Formula  Symmetry  Case  measured  Theory  Remark  Result
trigonal NbMoCN  P3m1  point defect V$_{\mathrm{Nb}}$ (q = 0), cell size N$_{atoms}$ = 36  -  DFT (PBEsol)  -  density of states within about 0.4 eV of the Fermi energy 0.305 states/eV per atom
tetragonal cupric oxide (CuO)  P4$_{2}$/mmc  with +1% equibiaxial strain applied parallel to (001)  -  PBE+D3(BJ)  -  density of states within about 0.4 eV of the Fermi energy 0.582 states/eV per atom
SrRuBi2  C2/m  -  -  AM05  doubtful  density of states within about 0.4 eV of the Fermi energy 0.437 states/eV per atom
MoP  P3m1  Te substituting for P, under -0.8% of biaxial strain in the (0001) plane, 1 in 18  -  rSCAN  -  density of states within about 0.4 eV of the Fermi energy 0.357 states/eV per atom
rhombohedral Si$_{2}$CGe  R3m  -  -  rSCAN  -  density of states within about 0.4 eV of the Fermi energy 0.180 states/eV per atom
tungsten (W)  -  -  plasma energy 7 eV (infrared surface-wave interferometry); W (Im-3m): product of resistivity and mean free path 10.1 10⁻¹⁶ Ω m² (film, by Fuchs' model, Fuchs-Sondheimer fit of resistivity against thickness)  DFT (PBEsol)  -  density of states within about 0.4 eV of the Fermi energy 0.484 states/eV per atom; isotropically averaged Drude plasma energy 7.743 eV; ⟨ρλ⟩ (orientational average) 8.020 10⁻¹⁶ Ω m²
trigonal Ge$_{3}$Sn  P3m1  point defect Ga$_{\mathrm{Sn}}$, x_Ga = 25%  -  optB88-vdW  -  density of states within about 0.4 eV of the Fermi energy 0.157 states/eV per atom
orthorhombic Ti$_{2}$TaMoSe$_{8}$  Pmm2  -  -  rev-vdW-DF2  -  density of states within about 0.4 eV of the Fermi energy 0.531 states/eV per atom
cubic Laves phase SrPd2  Fd-3m  Co substituting for Pd, 1 in 16  -  DFT (PBE)  -  density of states within about 0.4 eV of the Fermi energy 0.566 states/eV per atom
rhombohedral LaMn$_{2}$Ge  R$\bar{3}$m  -  -  PW91  -  density of states within about 0.4 eV of the Fermi energy 0.896 states/eV per atom
monoclinic Ir$_{2}$PtNiSi$_{4}$  Pm  point defect V$_{\mathrm{Si}}$ (q = 0) (site 3 of 4), cell size N$_{atoms}$ = 32  -  DFT (r2SCAN)  -  density of states within about 0.4 eV of the Fermi energy 0.274 states/eV per atom
rhombohedral In$_{2}$Ga$_{2}$PSb$_{3}$  R3m  -  -  vdW-DF-cx  -  density of states within about 0.4 eV of the Fermi energy 0.041 states/eV per atom